1. Ni4RhAl5 (P4/mmm): r²SCAN mass per unit volume 6.515 g/cc, mean nearest-neighbour (NN) spacing 2.492 Å, lattice parameter along the a axis 2.891 Å, c-axis length 14.41 Å, ⟨dNN⟩ (Rh site, 12-fold coordination) 2.673 Å
2. Mg₄TiSnO₈ (P-1, no. 2): rigid-ion Morse (force field) volume per atom 12.3 Å^3/atom
3. In₈P₇Sb (P-4m2, no. 115): PET-OMAD-S (machine-learned potential) lowest zone-center optical phonon frequency (negative if imaginary) 51.34 cm-1
4. C₈H₆N₂O₂Te₄ (P-1, no. 2), at a pressure of 1.5 GPa: r2SCAN+D3(BJ) density of electronic states g(E) within roughly 0.4 eV on either side of the Fermi level 0.067 states/eV per atom
5. Hf₂Nb₃MoC₄ (P3m1, no. 156): GGA-PBEsol formation energy from the elements -0.40 eV atom⁻¹
6. TlInO₂ (Ima2, no. 46): r²SCAN conduction-band effective mass 0.65 m₀
7. VSn3S7Se (P3m1): r²SCAN (remark: doubtful: it includes the strain energy of another functional's geometry) formation energy from the elements -0.56 eV atom⁻¹
8. GeSb₄Se₇ (P-3m1, no. 164), +1.5% [1-100] uniaxial strain: PBE0-1/3 (remark: doubtful) calculated direct band gap 1.188 eV
9. Hf₄Zn₂Cd₅ (P2/m, no. 10): GGA-PBEsol density of electronic states g(E) within roughly 0.4 eV on either side of the Fermi level 0.733 states/eV per atom
10. La₂TiGeO₇ (Cmc2₁, no. 36), shear strain of +4.5% between the [001] and [100] directions: r²SCAN (remark: doubtful) conduction-band effective mass 2.51 m₀
11. TiSeS₄ (P2/m, no. 10): r²SCAN optical transition energy (median) 2.293 eV
12. YRu3B2 (P6/mmm), on the lattice of URu3B2: r²SCAN density of electronic states g(E) within roughly 0.2 eV on either side of the Fermi level 0.608 states/eV per atom
13. Si (C2/m): r²SCAN hole effective mass mh* harmonically averaged over directions 0.248 m₀; vs expt.: Si (phase not stated): hole mass 0.16 m_e (smallest effective mass)
14. KAgH₃ (I4/mmm, no. 139): HSEsol volume per atom 13.4 Å^3/atom
15. Zr₃TiBi₄ (P3m1, no. 156): r²SCAN bulk modulus K 86 GPa
16. Gd₂CN₂O₂ (P-3m1, no. 164), with the lattice vectors of Nd₂CN₂O₂: PBEsol+SOC largest atomic spin magnetic moment 6.741 μB, maximum absolute local orbital moment 0.016 μB
17. Ba₂NiN₂ (I4/mmm, no. 139): PBEsol+SOC largest atomic spin magnetic moment 0.900 μB, maximum absolute local orbital moment 0.019 μB
18. cubic PuAl₃: r²SCAN volume per atom 19.0 Å^3/atom
19. Ag₂TiN₂ (P-3m1, no. 164): r²SCAN density of electronic states g(E) within roughly 0.2 eV on either side of the Fermi level 0.237 states/eV per atom, arithmetic mean of the Voigt and Reuss shear moduli 51.78 GPa, VRH Young's modulus 140.0 GPa, C11 293.2 GPa, C12 109.0 GPa, C13 102.2 GPa
20. Mg2ZnBN3 (P63/mmc): LDA calculated E_gap 0.94 eV
21. BaAgPb₆ (P4/mmm, no. 123): GGA-PBEsol (remark: without LO-TO splitting) highest optical phonon frequency at Γ 109 cm-1
22. Ge2Nb2O7 (C2/m): HSE06 formation energy from the elements -2.07 eV atom⁻¹
23. Sc3GaSb4Se4Te8 (Pm): PET-OMAD-S+D3(BJ) (machine-learned potential) arithmetic mean of the Voigt and Reuss shear moduli 24.45 GPa, VRH Young's modulus 62.48 GPa, Poisson's ratio from the Hill-averaged bulk and shear moduli 0.278
24. NaCl-type mercury selenide, at a pressure of 6 GPa: HSE12s calculated E_gap 0.00 eV; vs expt.: HgSe (F-43m) at ambient pressure: band gap 0.0 eV (zero-gap material)
25. ZrTiGe2O8 (I-4), +2.4% biaxial strain in the (001) plane, other dimensions held: optB88-vdW calculated E_gap 2.46 eV
26. C₆H₅FN₂ (P-1, no. 2), at a pressure of 4 GPa: GLLB-SC calculated direct band gap 4.956 eV
27. Li₈SnGeO₈ (Amm2, no. 38), shear strain of +3% between the [010] and [001] directions: rigid-ion Morse (force field) strain energy per atom 0.898 meV/atom, shear stress component 0.933 GPa
28. Ce₃FeIn (Pm-3m, no. 221): PET-OMat-S (machine-learned potential) volume per atom 26.3 Å^3/atom
29. plutonium monoantimonide (PuSb) (P4/mmm, no. 123): GGA-PBEsol net magnetization 2.90 μ_B/atom; vs expt.: PuSb (Fm-3m): saturation moment per atom 0.34 μB (single crystal, 5 K, SQUID magnetization)
30. Ta₂SnO₆ (C2/m, no. 12): GGA-PBEsol volume per atom 14.4 Å^3/atom; vs expt.: Ta2SnO6 (Cc): volume 12.85 Å³/atom (diffraction)
31. Ca₄MgIn₃ (R-3m, no. 166): PET-OMat-S (machine-learned potential) volume per atom 29.1 Å^3/atom
32. C8O4Te2 (Pnnm): GGA-PBEsol hole effective mass mh* harmonically averaged over directions 0.604 m₀